First-principles data

Calculations on SbNSe (P2_1/c) with PET-OMAD-S+D3(BJ) (machine-learned potential) (remark: doubtful: the cell isn't fully relaxed) yield a volume per atom of 27.8 Å³/atom.

With PBEsol0, we obtain for NaRhTe2 (R-3m) a volume per atom of 24.6 Å³/atom.

With r2SCAN meta-GGA, we obtain for Al4PAs3 (R3m) (pressure: 2 GPa) a volume per atom of 21.7 Å³/atom.

Calculations on Li2TaNbO4 (P-3m1) (2:2 superlattice) with DFT (PBEsol) yield a volume per atom of 9.4 Å³/atom.

With AM05, we obtain for Au3Pd (P6_3/mmc) a volume per atom of 16.3 Å³/atom.

With CHGNet 0.3.0 (machine-learned potential), we obtain for BaCu3O4 (Cmmm) a volume per atom of 15.2 Å³/atom. In experiments on BaCu3O4 (Cmmm), the volume is 14.80 Å³/atom (diffraction).

With MACE-MPA-0 (machine-learned potential), we obtain for AgAl5 (C2/m) a volume per atom of 16.6 Å³/atom.

Calculations on Na2PbSnCl6 (R3) with HSE06 hybrid DFT yield a volume per atom of 29.5 Å³/atom.

Calculations on PdNiSi4 (R-3m) with PET-OMAD-S (machine-learned potential) yield a volume per atom of 14.5 Å³/atom.

Calculations on Ca2YS3 (P-3m1) with PET-OMat-S (machine-learned potential) yield a volume per atom of 22.4 Å³/atom.

With DFT (PBEsol), we obtain for Cu2PbTe3 (Imm2) a volume per atom of 28.9 Å³/atom.

Calculations on BaCrF6 (R-3m) (at 8 GPa) with DFT-LDA yield a volume per atom of 11.9 Å³/atom. Measurements on BaCrF6 (R-3m) at ambient pressure find a volume of 13.83 Å³/atom (diffraction).

With r2SCAN meta-GGA, we obtain for Ta5W (P-3m1) a volume per atom of 17.6 Å³/atom.

With rigid-ion Morse (force field), we obtain for Mg2NiO3 (Immm) (-1.5% uniaxial strain along [100]) a volume per atom of 9.3 Å³/atom.

With r2SCAN meta-GGA, we obtain for HgPb3S2Se2 (Pmm2) a volume per atom of 27.7 Å³/atom.

With vdW-DF, we obtain for Ga3P2N (P3m1) a volume per atom of 18.9 Å³/atom.

Calculations on Cd4Zn3S6Se (R3m) with r2SCAN0 yield a volume per atom of 23.1 Å³/atom.

Calculations on SrCaZrPbO6 (R3) with MS-PBEl yield a volume per atom of 14.5 Å³/atom.

With r2SCAN meta-GGA, we obtain for B5N3PAs (Imm2) a volume per atom of 8.3 Å³/atom.

Calculations on AlB2P3 (P3m1) (uniaxial [0001] strain of -1.5%) with DFT (PBEsol) yield a volume per atom of 14.1 Å³/atom.

With MACE-MPA-0 (machine-learned potential), we obtain for Pt5SiP (P4/mmm) a volume per atom of 15.2 Å³/atom.

Calculations on Mn3Ga2Al (Cmmm) with PET-OMat-S (machine-learned potential) yield a volume per atom of 13.3 Å³/atom.

With MACE-MPA-0 (machine-learned potential), we obtain for TiRu3 (P6_3/mmc) a volume per atom of 14.2 Å³/atom.

With HSE12, we obtain for Nb5W3 (P4/mmm) a volume per atom of 16.9 Å³/atom.